RbSrCO3F (space group P-6m2) by SevenNet-0+D3(BJ) (machine-learned potential) → E_form -2.5 eV/atom
β-Ga2Se3, ε_biax = +3% in the (010) plane by GLLB-SC → theoretical smallest valence-to-conduction band gap at the same k-point 2.117 eV [observed: unstrained Ga2Se3 (Cc): band gap = 2.28 eV (optical absorption edge)]
rock-salt YAs (space group Fm-3m, no. 225) by PBEsol → V/N 24 Å³/atom [observed: volume = 24.21 Å³/atom (diffraction)]
Rh2Cr (space group P63/mmc, no. 194) by SG4 → density of electronic states g(E) within roughly 0.2 eV on either side of the Fermi level 0.802 states/eV per atom